{"compound": "hafnium tantalum molybdenum oxide (HfTa2MoO6)", "space_group": "R3", "method": "PET-OMat-S (machine-learned potential)", "remark": "without LO-TO splitting", "highest Γ-point phonon frequency [cm⁻¹]": 563}
{"compound": "ordered HgSn2Se2.5Te0.5", "space_group": "P3m1", "method": "MACE-MPA-0 (machine-learned potential)", "remark": "without LO-TO splitting", "highest Γ-point phonon frequency [cm⁻¹]": 135}
{"compound": "tungsten molybdenum carbide (WMo2C3)", "space_group": "Cm", "method": "DFT-PBEsol", "remark": "without LO-TO splitting", "highest Γ-point phonon frequency [cm⁻¹]": 691}
{"compound": "ordered CdS0.2Se0.6Te0.2", "space_group": "R3m", "system": "+1.2% uniaxial strain along [11-20]", "method": "DFT-PBEsol", "remark": "without LO-TO splitting", "highest Γ-point phonon frequency [cm⁻¹]": 272}
{"compound": "calcium difluoride", "space_group": "P42/mnm", "method": "DFT-PBEsol", "remark": "without LO-TO splitting", "highest Γ-point phonon frequency [cm⁻¹]": 429, "experiment": "CaF2 (fluorite, Fm-3m): highest zone-centre phonon 323 cm⁻¹ (single crystal, 300 K, Raman spectroscopy)"}
{"compound": "BaCdOPo", "space_group": "P63mc", "method": "PET-MAD-S 1.6 (machine-learned potential)", "remark": "without LO-TO splitting", "highest Γ-point phonon frequency [cm⁻¹]": 489}
{"compound": "W3Zn2CdIn6", "space_group": "Fmmm", "method": "DFT-r2SCAN", "remark": "without LO-TO splitting", "highest Γ-point phonon frequency [cm⁻¹]": 210}
{"compound": "hafnon (hafnium(IV) silicate)", "system": "+1.5% uniaxial strain along [001], other dimensions held", "method": "DFT-PBEsol", "remark": "without LO-TO splitting", "highest Γ-point phonon frequency [cm⁻¹]": 991, "experiment": "unstrained HfSiO4 (I41/amd): highest zone-centre phonon 1022 cm⁻¹ (powder, Raman spectroscopy)"}
{"compound": "HfZrTiS6", "space_group": "Cm", "system": "-1.2% uniaxial strain along [010]", "method": "PET-OMAD-S+D3(BJ) (machine-learned potential)", "remark": "without LO-TO splitting", "highest Γ-point phonon frequency [cm⁻¹]": 356}
{"compound": "Zr2TaAuN", "space_group": "P4/mmm", "method": "MACE-MPA-0 (machine-learned potential)", "remark": "without LO-TO splitting", "highest Γ-point phonon frequency [cm⁻¹]": 368}
{"compound": "Nb11Os", "space_group": "Immm", "method": "MACE-MPA-0 (machine-learned potential)", "remark": "without LO-TO splitting", "highest Γ-point phonon frequency [cm⁻¹]": 231}
{"compound": "Fe-Rh-Al compound FeRh3Al2", "space_group": "P4/mmm", "system": "+3% uniaxial strain along [100], other dimensions held", "method": "DFT-PBEsol", "remark": "without LO-TO splitting", "highest Γ-point phonon frequency [cm⁻¹]": 360}